formula	space group	system	functional	remark	result	lab value
orthorhombic TaAsTe	Immm	-	PET-MAD-S 1.6 (machine-learned potential)	-	lowest optical phonon at the zone centre (negative if imaginary) 91.89 cm⁻¹	-
tetragonal Pt4CuAl5	P4/mmm	-	MGGAC	-	density of states within about 0.2 eV of the Fermi level 0.256 states/eV per atom	-
monoclinic C5H11NO2	P2_1/c	at a pressure of 4 GPa	HSE06+D3(BJ)	-	calculated smallest direct gap 7.520 eV; hole mass (harmonic mean over directions) 3.342 m_e	-
trigonal HfPt2Se5Te	P3m1	+1.5% (0001) biaxial strain, out-of-plane dimension fixed	HSE06	-	calculated smallest direct gap 1.113 eV	-
CaAuAs	P-6m2	-1.2% uniaxial strain along [1-100]	r²SCAN	-	density of states within about 0.2 eV of the Fermi level 0.235 states/eV per atom; mean Fermi velocity 4.395 10⁵ m/s; energy relative to the unstrained cell 0.965 meV/atom; uniaxial stress, positive in tension -1.169 GPa	-
L10 CoPt	-	-	HSE06	doubtful: it relaxed to a cell whose proportions differ from the given one's by over 8%	magnetic moment 1.30 μB per atom	net moment = 1.2 μB/atom
cubic KBaHgSb	F-43m	-	PBEsol	-	median energy of the optical transitions 1.775 eV	-
orthorhombic BaPd2In5	Immm	-	WC	-	density of states within about 0.2 eV of the Fermi level 0.351 states/eV per atom	-